Computed values

bulk Janus 2H-molybdenum sulfide selenide was studied in HSE06, where its calculated band gap equals 1.4 eV. Experimentally, MoSeS (P3m1) has an optical gap of 1.78 eV (film, 1 layer, 0 K, photoluminescence of the neutral exciton).
ordered BeBr₁.₅Cl₀.₅ (Cm) was studied in HSE06, where its calculated band gap equals 6.8 eV.
Within HSE06, MnAgP₂O₇ (P2₁/c) is found to have a calculated band gap of 2.8 eV.
YSmO₂Br₂ (P4mm) was studied in HSE06 (remark: 4f levels left out), where its calculated band gap equals 5.6 eV.
Bi₃EuO₄Cl₄ (Pmm2) was studied in HSE06, where its calculated band gap equals 2.0 eV.
Within HSE06, CuTlFrF₆ (Imma) is found to have a calculated band gap of 3.1 eV.
FrRhS₂O₈ (P1̄) was studied in HSE06, where its calculated band gap equals 3.6 eV.
Within r2SCAN, AlZn₄Ag (F4̄3m) is found to have a calculated band gap of 0.0 eV.
Within HSE06, Ir₃NpRb₂O₁₂ (R3̄m) is found to have a calculated band gap of 0.0 eV.
Ba12P6N (R-3) was studied in r2SCAN+rVV10, where its calculated band gap equals 0.0 eV.
Y₂Te₂S (Ibam) was studied in HSE06, where its calculated band gap equals 0.6 eV.
Within HSE06, K₂SiO₂N₂H₄ (P2₁/c) is found to have a calculated band gap of 5.7 eV.